Crystal & Space group & Theory & Remark & Result & experiment \\
\hline
Mn2Fe6O11 & No. 1 & r²SCAN & the magnetic order is undecided & largest atomic moment 3.72 μB; magnetisation 0.02 T; size of the spin polarisation at Fermi level 4 %; lead of parallel spins over the best other order -170 meV per magnetic atom & - \\
monoclinic wolframite-type CuWO4 & P2/c & r²SCAN & - & largest atomic moment 0.68 μB; magnetisation 0.00 T; lead of parallel spins over the best other order -15 meV per magnetic atom & CuWO4 (P-1): ordered moment 0.67 μB (for Cu) \\
Nd2CrN2S & No. 59 & r²SCAN & 4f moments left out & largest atomic moment 2.32 μB; magnetisation 0.00 T; size of the spin polarisation at Fermi level 0.0 %; lead of parallel spins over the best other order -118 meV per magnetic atom & - \\
CeFe8Co4 & No. 139 & r²SCAN & - & largest atomic moment 2.90 μB; magnetisation 1.89 T; size of the spin polarisation at Fermi level 57 % & - \\
Rb2NaCrF5 & No. 123 & HSE & - & largest atomic moment 2.90 μB; magnetisation 0.00 T; lead of parallel spins over the best other order -28 meV per magnetic atom & - \\
KMn4AsSe3 & No. 38 & r2SCAN+rVV10 & - & largest atomic moment 3.98 μB; magnetisation 0.00 T; lead of parallel spins over the best other order -458.6 meV per magnetic atom & - \\
NaCrH4 & No. 4 & r²SCAN & - & largest atomic moment 2.09 μB; magnetisation 0.00 T; lead of parallel spins over the best other order -121 meV per magnetic atom & - \\
NaNiO3 & No. 10 & r2SCAN+U & - & largest atomic moment 1.09 μB; magnetisation 0.20 T; size of the spin polarisation at Fermi level 18 %; lead of parallel spins over the best other order 117.3 meV per magnetic atom & - \\
K3Ni2Br4Cl3 & No. 71 & r2SCAN+rVV10 & - & largest atomic moment 1.49 μB; magnetisation 0.00 T; lead of parallel spins over the best other order -199 meV per magnetic atom & - \\
PbCrO3 & No. 161 & r2SCAN+U+rVV10 & - & largest atomic moment 2.17 μB; magnetisation 0.43 T; size of the spin polarisation at Fermi level 45 %; lead of parallel spins over the best other order 59 meV per magnetic atom & PbCrO3 (perovskite, Pm-3m): ordered moment 1.9 μB (for Cr, neutron diffraction) \\
Ni2V4O13 & No. 12 & r2SCAN+U & - & largest atomic moment 0.95 μB; magnetisation 0.00 T; lead of parallel spins over the best other order -21 meV per magnetic atom & - \\
NaMnF5 & No. 71 & r2SCAN+U & - & largest atomic moment 2.43 μB; magnetisation 0.00 T; lead of parallel spins over the best other order -9 meV per magnetic atom & - \\
Co3InSe4 & No. 5 & r²SCAN & - & largest atomic moment 2.26 μB; magnetisation 0.00 T; lead of parallel spins over the best other order -72 meV per magnetic atom & - \\
Na2Ni(SeO4)2·2H2O & P-1 & r2SCAN+U+rVV10 & - & largest atomic moment 1.72 μB; magnetisation 0.00 T; lead of parallel spins over the best other order -1 meV per magnetic atom & - \\
BaUO3 & Pnma & r²SCAN & - & largest atomic moment 1.64 μB; magnetisation 0.27 T; lead of parallel spins over the best other order 9 meV per magnetic atom & - \\
TiMnSb4 & I422 & r²SCAN & - & largest atomic moment 3.77 μB; magnetisation 0.28 T; size of the spin polarisation at Fermi level 50 %; lead of parallel spins over the best other order 94 meV per magnetic atom & - \\
MgMnNi4 & F-43m & r²SCAN & - & largest atomic moment 4.01 μB; magnetisation 0.93 T; size of the spin polarisation at Fermi level 55 %; lead of parallel spins over the best other order 32.1 meV per magnetic atom & - \\
AgCoCl2 & No. 164 & r2SCAN+rVV10 & - & largest atomic moment 1.89 μB; magnetisation 0.00 T; lead of parallel spins over the best other order -1 meV per magnetic atom & - \\
Cs2CdCrCl6 & I4/mmm & r2SCAN+U+rVV10 & - & largest atomic moment 3.45 μB; magnetisation 0.17 T; lead of parallel spins over the best other order 6 meV per magnetic atom & - \\
Fe3CoB2 & Cmmm & r²SCAN & - & largest atomic moment 2.44 μB; magnetisation 1.79 T; size of the spin polarisation at Fermi level 62 %; lead of parallel spins over the best other order 81.1 meV per magnetic atom & - \\
ScMn6Al2Ge4 & P6/mmm & r²SCAN & - & largest atomic moment 3.11 μB; magnetisation 0.00 T; size of the spin polarisation at Fermi level 0.0 %; lead of parallel spins over the best other order -4.8 meV per magnetic atom & - \\
EuSeO3 & No. 40 & r²SCAN & the magnetic order is undecided & largest atomic moment 6.73 μB; magnetisation 0.00 T; lead of parallel spins over the best other order -1 meV per magnetic atom & - \\
MnReO2Cl4 & No. 87 & r2SCAN+rVV10 & - & largest atomic moment 3.78 μB; magnetisation 0.00 T; lead of parallel spins over the best other order -31.9 meV per magnetic atom & - \\
potassium tetrachlorochromate(II) & No. 64 & r2SCAN+U & the magnetic order is undecided & largest atomic moment 3.46 μB; magnetisation 0.24 T; lead of parallel spins over the best other order 0.0 meV per magnetic atom & - \\